Calculations on RuTaO5 (P2/c) with r2SCAN+rVV10 yield an enthalpy of formation of -2.08 eV per atom.
Calculations on DyAl2PBr6 (P-1) with r2SCAN+rVV10 yield an enthalpy of formation of -1.44 eV per atom.
Calculations on MnFeIn2O6 (Pnma) with r2SCAN+U yield an enthalpy of formation of -1.90 eV per atom.
Calculations on Sr2Gd2O5 (Pbam) with DFT-r2SCAN yield an enthalpy of formation of -3.35 eV per atom.
Calculations on divanadium pentoxide (V2O5) (P21/c) with DFT-r2SCAN yield an enthalpy of formation of -2.48 eV per atom. Experimentally, V2O5 (Pmmn) has a formation enthalpy of -1559 kJ/mol (298 K).
With DFT-r2SCAN, we obtain for Ti2MoN4 (C2/m) an enthalpy of formation of -1.33 eV per atom.
With DFT-r2SCAN, we obtain for TcMn2Os (Pmm2) (no spin) an enthalpy of formation of 0.25 eV per atom.
Calculations on diiron nickel tetraoxide (NiFe2O4) (Imma) with r2SCAN+U yield an enthalpy of formation of -1.56 eV per atom. Experiment gives NiFe2O4 (Fd-3m) a formation enthalpy of -1.6007 eV/atom.
Calculations on ordered In0.5Ga1.5Se3 (Cmc21) with r2SCAN+rVV10 yield an enthalpy of formation of -0.69 eV per atom.
With r2SCAN+rVV10, we obtain for ZrSnF6 (Cmce) (no spin) an enthalpy of formation of -3.40 eV per atom.
With r2SCAN+U, we obtain for neodymium ferrite (NdFeO3) (R-3c) an enthalpy of formation of -2.78 eV per atom. Experiment gives NdFeO3 (Pnma) a formation enthalpy of -1360 kJ/mol (compiled experimental thermochemistry).
Calculations on NbSbSe4 (P21/m) with r2SCAN+rVV10 yield an enthalpy of formation of -0.59 eV per atom.
With r2SCAN+rVV10, we obtain for LaBi3O6 (C2) an enthalpy of formation of -1.94 eV per atom.
With DFT-r2SCAN, we obtain for Sc2HfO5 (C2/c) (no spin) an enthalpy of formation of -3.77 eV per atom.
Calculations on AuTaWTe5 (P2/m) with r2SCAN+rVV10 yield an enthalpy of formation of -0.19 eV per atom.
Calculations on ScTaO3S (P-1) with r2SCAN+rVV10 yield an enthalpy of formation of -2.94 eV per atom.
Calculations on YCo2 (I41/amd) with DFT-r2SCAN yield an enthalpy of formation of -0.05 eV per atom.
With DFT-r2SCAN, we obtain for Mo7C2 (Cmc21) an enthalpy of formation of 0.00 eV per atom.
Calculations on Ni2GaAlS5 (P63mc) with r2SCAN+rVV10 yield an enthalpy of formation of -0.80 eV per atom.
With r2SCAN+U+rVV10, we obtain for Ga2VO4 (Imma) an enthalpy of formation of -2.18 eV per atom.
Calculations on A15 Ta3Sn with DFT-r2SCAN yield an enthalpy of formation of -0.08 eV per atom.
Calculations on CuCrZrS4 (P4122) with DFT-r2SCAN yield an enthalpy of formation of -1.25 eV per atom.
Calculations on LuMgTiH7 (P4mm) with r2SCAN+rVV10 yield an enthalpy of formation of -0.40 eV per atom.
With r2SCAN+U, we obtain for diiron trioxide (Fe2O3) (Ia-3) an enthalpy of formation of -1.66 eV per atom. In the lab, Fe2O3 (α, R-3c) shows a formation enthalpy of -824.2 kJ/mol (298 K).